DFT results

ordered Hf<sub>0.5</sub>Zr<sub>0.5</sub>N (No. 187), O atom occupying a N lattice site, under -1.2% of biaxial strain in the (0001) plane, 25% O by PBEsol => cell length a 3.104 Å, cell length c 5.499 Å, average distance from the impurity site to the 6 nearest atoms 2.302 Å, per-atom volume change ΔV/V<sub>0</sub> 0.976 %
naquite (FeSi) by PBEsol => cell length a 4.421 Å; vs experimental value: a = 4.488 Å (cubic B20 (FeSi type), powder X-ray diffraction with Rietveld refinement)